First-principles data

Compound & Symmetry & Case & Functional & Result & measured \\
\hline
β-FeB & Pnma & - & BLYP & lattice parameter a 5.543 Å; unit cell dimension b 2.959 Å; lattice constant c 4.027 Å & a = 5.502, b = 2.948, c = 4.06 Å (300 K, diffraction, on the paper's own axes) \\
C15 TaV$_{2}$ & - & - & r²SCAN+D4 & magnetization M 0.00 μ_B/atom & - \\
Sr$_{2}$Si$_{5}$N$_{8}$ & Pmn2$_{1}$, no. 31 & - & r²SCAN0 & heat of formation -1.43 eV/atom & - \\
vaesite (nickel disulfide) & - & - & vdW-DF-cx & calculated band gap 0.00 eV & band gap = 0.27 eV \\
B2 RuGa & Pm-3m & - & HSEsol & heat of formation -0.45 eV/atom & formation enthalpy = -70.8 kJ/mol, or -0.3669 eV/atom (powder, high-temperature direct synthesis calorimetry) \\
α-TiPt & - & - & r2SCAN & heat of formation -1.00 eV/atom & - \\
jadarite (NaLiHSiB$_{3}$O$_{8}$) & - & - & HSE06 & calculated smallest direct band-gap energy E$_{g}$,dir 7.12 eV & - \\
beta-gallium(III) selenide & - & - & HSE06+D3 & calculated band gap 2.19 eV & band gap = 2.04 eV (β, 77 K, indirect, electroabsorption) \\
rock-salt CaS & Fm-3m & - & rev-vdW-DF2 & heat of formation -2.31 eV/atom & formation enthalpy = -476 kJ/mol (298 K) \\
scheelite-type barium tungstate & - & - & HSE06 & heat of formation -2.69 eV/atom & formation enthalpy = -407.7 kcal/mol (298 K) \\
Ba$_{6}$Al$_{4}$(B$_{6}$O$_{13}$)(B$_{6}$O$_{14}$)(BO$_{3}$)$_{2}$ & P$\bar{1}$, no. 2 & with r2SCAN cell and atomic positions & LC-ωPBE & calculated smallest direct band-gap energy E$_{g}$,dir 11.84 eV & - \\
CuNb$_{3}$O$_{8}$ & P2$_{1}$/c, no. 14 & - & PBEsol & calculated smallest direct band-gap energy E$_{g}$,dir 0.88 eV & smallest direct gap = 1.45 eV (powder, optical absorption edge) \\
BaTiSi3O9 & P-6c2 & - & PET-OMAD, Reuss's bound at 300 K, on a structure that the potential relaxed and DFT didn't & bulk modulus B$_{0}$ 105 GPa & bulk modulus = 117.9 GPa (benitoite, low-pressure hexagonal, single crystal, single-crystal X-ray diffraction compression) \\
BaFeSi4O10 & P4/ncc & - & r²SCAN0 & calculated band gap 5.32 eV & - \\
zinc-blende boron nitride & - & - & AM05 & elastic tensor component C$_{33}$ 793 GPa; elastic tensor component C$_{44}$ 458 GPa; elastic tensor component C$_{66}$ 458 GPa & C44 = 480 GPa (cubic) \\
GdPd$_{3}$ & Pm$\bar{3}$m, no. 221 & - & r²SCAN+D3 & lattice parameter a 4.087 Å & a = 4.092 Å (cubic AuCu3 type, 300 K, powder X-ray diffraction) \\